Calculated properties

Ba₃HfTi₂O₉ (space group P4mm) (-2% [001] uniaxial strain) was studied in r²SCAN+rVV10, where its harmonic mean of the directional hole effective masses equals 1.273 m0, its energy relative to the unstrained structure equals 5.134 meV/atom and its tension-positive uniaxial stress equals -6.397 GPa.
AlB₃N₄ (space group P6̄m2) (at p = 2 GPa) was studied in DFT-HSE06, where its calculated minimum direct band gap equals 3.587 eV.
Within DFT-PBE, 4H-Ge (space group P63/mmc) (at 8 GPa) is found to have a ΔH relative to the diamond-cubic phase of 12.04 meV/atom.
Within DFT-PBE, BaHfS3 (space group I4/mcm) is found to have a ΔE_f of -1.9 eV/atom.
A sheet of tungsten telluride was studied in DFT-PBE, where its calculated VBM–CBM gap equals 1.1 eV.
ZrMo₂N₃ (space group P6₃22) ((112̄0) plane strained biaxially by -1.2%) was studied in DFT (LDA), where its lattice constant c equals 5.636 angstrom, its ρ equals 8.803 g cm⁻³, its mean nearest-neighbour (NN) spacing equals 2.162 angstrom, its shortest Mo–X distance (X in the first shell) equals 2.143 angstrom, its longest Mo bond length in the first coordination shell equals 2.214 angstrom and its strain component in the direction normal to (112̄0) equals 1.208 %.
L12 PdPt₃ was studied in RPBE, where its wavenumber of the lowest-lying optical phonon at the Brillouin zone centre (negative if imaginary) equals 122.8 cm-1.
Within DFT-r2SCAN, dicalcium cuprate (space group Immm) is found to have a volume per atom of 12 Å^3/atom. In the lab, it shows a volume of 12.56 Å³/atom (diffraction).
Within revPBE, Mn₂SO₄ (space group P2/c) (same cell size and shape as Zn₂SO₄) is found to have a largest on-site spin moment of 4.293 Bohr magnetons.
silver arsenide (space group Pmm2) was studied in DFT-r2SCAN (remark: doubtful), where its ⟨v_F⟩ equals 8.138 10⁵ m/s.
hcp yttrium (space group P6₃/mmc) ((0001) plane strained biaxially by +1.2%) was studied in DFT-PBE, where its volume per atom equals 34 Å^3/atom. Experiment gives unstrained Y (P63/mmc) a volume of 33.79 Å³/atom (diffraction).
TiZr₂Al (space group R3̄m) (ε = +1.6% along [112̄0], all other strain components zero) was studied in DFT-PBE, where its mean nearest-neighbour (NN) spacing equals 2.940 angstrom, its shortest Al–X distance (X in the first shell) equals 2.959 angstrom and its longest Al bond length in the first coordination shell equals 2.986 angstrom.
wurtzite GaP (space group P63mc) (-0.8% uniaxial strain along [0001]) was studied in DFT-PBEsol (remark: without LO-TO splitting), where its highest phonon wavenumber at q = 0 (without LO–TO splitting) equals 372 cm-1. In experiments on unstrained GaP (F-43m), the highest zone-centre phonon is 364.2 cm⁻¹ (far-infrared ellipsometry).
Cd₃Cu₃P₄ (space group P4̄2m) (at p = 8 GPa) was studied in DFT-PBE, where its unit-cell edge length a equals 5.697 angstrom, its lattice constant c equals 5.570 angstrom, its ρ equals 5.986 g cm⁻³, its mean nearest-neighbour (NN) spacing equals 2.396 angstrom, its shortest Cu–X distance (X in the first shell) equals 2.300 angstrom and its longest Cu bond length in the first coordination shell equals 2.302 angstrom.
Within DFT-r2SCAN, AgCu2Sn (space group R-3m) (at 4.5 GPa) is found to have a volume per atom of 15 Å^3/atom.
PtAu (space group R-3m) was studied in DFT-PBE, where its N(E) within ~0.2 eV of E_F equals 0.602 states/eV per atom and its ⟨v_F⟩ equals 6.205 10⁵ m/s.
cuprous sulfide (space group Pn3̄m) (ε_biax = +3% in the (001) plane, all other strains zero) was studied in r²SCAN+D4, where its calculated VBM–CBM gap equals 1.7 eV. In the lab, unstrained Cu2S (phase not stated) shows a band gap of 1.2 eV (0 K).
Within DFT-PBEsol, BaAlSi (space group P6̄m2) is found to have an elastic constant C13 of 23.53 GPa, an elastic constant C33 of 74.86 GPa, an elastic constant C44 of 38.45 GPa, a Voigt-Reuss-Hill Poisson ratio ν_VRH of 0.199, a polycrystalline longitudinal elastic wave velocity v_l of 5.115 km s⁻¹ and a transverse wave speed c_T in a polycrystalline solid of 3.137 km s⁻¹.
SnGe₄STe₄ (space group R3m) was studied in DFT-PBE (remark: doubtful), where its harmonic mean of the directional hole effective masses equals 0.176 m0.
A sheet of PbSnI₄ was studied in DFT-PBE, where its calculated minimum direct band gap equals 2.519 eV.
Within DFT-PBEsol, Sr₂BiTaO₆ (space group R3̄) ((0001) plane strained biaxially by +1%) is found to have an energy relative to the unstrained structure of 2.374 meV/atom and an average of the two in-plane principal stresses (tension taken as positive) of 2.768 GPa.
Na₄Cr₃Mn₃O₁₂ (space group F222) was studied in PBE+U, where its ΔE_f equals -1.9 eV/atom.
RbAg2I3 (space group Cmcm) was studied in DFT-PBEsol, where its ρ equals 5.084 g cm⁻³, its mean nearest-neighbour (NN) spacing equals 2.965 angstrom, its unit-cell edge length a equals 11.02 angstrom, its unit-cell parameter b equals 14.07 angstrom, its lattice constant c equals 5.743 angstrom and its mean distance d_avg of the 8 nearest atoms from the Rb site equals 3.798 angstrom.
2H-silver aluminum oxide (ε_biax = +1.5% in the (0001) plane, all other strains zero) was studied in GW (G₀W₀@PBEsol), where its calculated minimum direct band gap equals 3.785 eV.